DFT results

formula, symmetry, case, theory, remark, calculated VBM–CBM gap [eV], lab value
LaAuZn2Ge, I4mm, -, r²SCAN, -, 0.0, -
SiP, "R3̄m, #166", "sheet, 2-layer slab", HISS, -, 2.2, bulk SiP (Cmc21): band gap = 1.71 eV
NiCuF₆, "R3̄, #148", "(112̄0) face, 4.9 Å thick film", r²SCAN+rVV10, -, 1.0, -
HfAuN, -, "(010) film, about 10 Å thick (on the ordered crystal's own axes)", HSE06, -, 0.0, -
ZrPdAg, "I4mm, #107", -, LDA, -, 0.0, -
Sr₂PtZn, "Amm2, #38", -, PBEsol, -, 0.0, -
W2N3, P63/mmc, "sheet, 1 layer", HSE12s, -, 0.0, -
Co₅Ir₇, "Cmmm, #65", -, HSE06, doubtful: the cell isn't fully relaxed, 0.0, -
Mg₄ScRh₅, "P4/mmm, #123", "(110) face, 8.8 Å thick film", r²SCAN+SOC, -, 0.0, -
TiS2, R3m, "sheet, 5 layers", HSE06+D3(BJ), -, 0.7, "TiS2 (P-3m1): band gap = 1.0 eV (film, 1 layer, ARPES)"
Sc₂Ag₂Al, "Cmmm, #65", "(110) face, 12.6 Å thick film", vdW-DF3-opt1, -, 0.0, -
CaZnPH, "R3̄m, #166", "(112̄0) face, 6.0 Å thick film", HSE06, -, 1.7, -
Ca2Nb2SnGe, Cmcm, -, HSE06, -, 0.0, -
Ba3Ag2Sn2, C2/m, "(001) surface, 7.8 Å film", HSE06, -, 0.0, -
Ti₄TaRu₃Cu₂, "R3m, #160", -, HSE06, -, 0.0, -
V₃Cr₂Ru, "P4/mmm, #123", "(101) face, 8.3 Å thick film", HSE06, -, 0.0, -
Y₂Co₂Zn, "Immm, #71", -, N12, -, 0.0, -
TiPd₂, "I4/mmm, #139", "(001) face, 12.9 Å thick film", HSE06, -, 0.0, -
Ca₂MgCu₄, "I4/mcm, #140", "(101) face, 12.0 Å thick film", PBEsol, -, 0.0, -
MnIr₅, -, "(010) film, around 11 angstroms thick, outermost iridium swapped out for platinum", BEEF-vdW, -, 0.0, -
Nb₂W₄Mo₃, "P3̄m1, #164", -, HSE06, -, 0.0, -
HfTi3Bi2P2, P3m1, "(11-20) surface, 3.7 Å film", HSE06, -, 0.0, -
KTlS, "P2₁/m, #11", "(100) face, 11.1 Å thick film", vdW-DF3-opt1, -, 1.5, -
HgZn₄STe₄, "Cm, #8", -, r²SCAN, -, 0.2, -